According to PET-OMat-S (machine-learned potential), a Fe_As^× center in loellingite FeAs2 (As-rich environment, 24 atoms per supercell) has an E_f of 3.04 eV.

At the RPBE level, β-Sn [I41/amd] shows a cell volume per atom of 29.1 Å³ per atom. In experiments on Sn (I41/amd), the volume is 27.06 Å³/atom (298 K, diffraction).